DFT results

## Ir$_{3}$CuAl$_{4}$ [P4/mmm, no. 123], in the unit cell of Co$_{3}$CuAl$_{4}$
optPBE-vdW results
calculated energy band gap: 0.0 eV

## KMgCuSe$_{2}$ [P2/c, no. 13], at 2 gigapascals
DFT-HSE06 results
calculated energy band gap: 3.2 eV

## In$_{3}$Au$_{6}$BiSb$_{2}$ [P1, no. 1]
DFT-HSE06 results
calculated energy band gap: 0.0 eV

## Al4SnSiTe2 [I-4], on the lattice of Al4SnSiSe2
DFT-HSE06 results
calculated energy band gap: 1.2 eV

## FrRb$_{2}$Ag$_{3}$P$_{2}$ [R$\bar{3}$m, no. 166]
MS2 results
calculated energy band gap: 1.4 eV

## CuRuLa2C [#123]
DFT-r2SCAN results
calculated energy band gap: 0.0 eV

## Ni$_{2}$CuIn [I4/mmm, no. 139]
HSE12 results
calculated energy band gap: 0.0 eV

## silver aluminium oxide [P6$_{3}$/mmc, no. 194]
DFT-HSE06 results
calculated energy band gap: 2.9 eV
measured: AgAlO2 (Pna21): band gap = 2.95 eV (powder)

## Sc$_{2}$SiGeO$_{7}$ [Cm, no. 8]
evGW0@r2SCAN results
calculated energy band gap: 7.9 eV

## beta-PbO [Pbcm]
MS-B86bl results
calculated energy band gap: 2.1 eV
measured: band gap = 2.8 eV (massicot)

## Ti3S4Se2 [Cm]
DFT-HSE06 results
remark: doubtful
calculated energy band gap: 0.2 eV

## InAl3P4 [Amm2]
DSH results
calculated energy band gap: 2.2 eV